Simulation summary

| Crystal | Symmetry | Case | Functional | Result | experiment |
|---|---|---|---|---|---|
| AgMn₃N | P4̄m2 | (001)-plane biaxial strain: -1% | PBEsol | volume 11 Å³/atom | unstrained AgMn3N (Pm-3m): volume 12.99 Å³/atom (diffraction) |
| NiSb₂F₁₂ | P1̄ | - | r²SCAN+rVV10 | volume 12 Å³/atom | - |
| L10 HgPt | - | - | PBEsol | bulk modulus 179 GPa | - |
| MgPbS₂ | R3m | - | LDA (VWN) | calculated smallest direct gap 1.617 eV | - |
| GeSi2O6 | C2 | +1.2% uniaxial strain along [001] | PBEsol | energy relative to the unstrained cell 0.484 meV/atom; uniaxial stress, positive in tension 1.052 GPa | - |
| ordered Hf₀.₂₅Zr₀.₇₅O₂ | Amm2 | (001)-plane biaxial strain: +0.75% | HSE06@PBE | calculated band gap 6.0 eV | - |
| SnZrBa₂O₆ | P4/mmm | - | AM05 | volume 14 Å³/atom | - |
| Ca₂Ge | P6₃/mmc | under 2 GPa | LDA | density of states within about 0.2 eV of the Fermi level 0.090 states/eV per atom | - |